Simulation summary

formula	space group	system	theory	remark	result	experiment
W₂MoGeSi₅(0 1 0) surface	Cm	4.6 Å film	DFT-PBEsol	-	work function 4.7 eV	-
alpha-Ta2C	P-3m1	neutral Ta vacancy, 27-atom cell	DFT-PBEsol	-	DOS near EF (about ±0.4 eV) 0.391 states/eV per atom	-
MnP-type chromium arsenide(0 1 0) surface	-	5.4 Å film	DFT-r2SCAN	-	magnetic moment per atom 1.5 μ_B/atom	-
NaPdPSe₄	Fmmm	P(Pd)⁰ defect, 28-atom cell	DFT-PBE	-	total magnetic moment per cell 0.985 μ_B; largest single-site spin moment (m_max) 0.544 μ_B	-
Ge₄Se₃S	-	sheet	DFT-r2SCAN	-	VBM depth below vacuum 4.2 eV	-
Pd₂SiGe(0 1 0) surface	Pmc2₁	12.3 Å film	BLYP	doubtful: it includes the strain energy of another functional's geometry	surface energy γ 0.9 J/m2	-
In2GaAlSe6	Cm	sheet, 1 layer	PBE+D3(BJ)	-	ΔHf -0.5 eV/atom	-
Au₂Ni₃Sn₂(0 0 1) surface	C2/m	5.0 Å film	DFT-PBE	-	work function 4.3 eV	-
CoNiSi₄	P4/mmm	-	DFT-PBEsol	-	cell parameter a 3.768 Å; cell parameter along the c axis 5.341 Å; mass per unit volume 5.036 g/cm³; mean nearest-neighbour distance 2.301 Å; separation of the closest pair of atoms 2.297 Å	-
Li₆CdBr₈	Fm3̄m	-	HSE03	-	theoretical Eg 4.3 eV	-
Pd₂Ni₃(1 1 0) surface	I4/mmm	3.8 Å film	MEAM (force field)	-	surface energy γ 1.8 J/m2	-
SrSi₆N₈	Imm2	Ge(N) defect (site 3 of 3), 1 in 16	LAK	-	theoretical maximum bandgap in the neighbourhood of the Fermi energy 1.889 eV; theoretical energy gap between occupied and unoccupied states 0.000 eV	undoped SrSi6N8 (Imm2): band gap = 3.6 eV (powder, diffuse reflectance edge)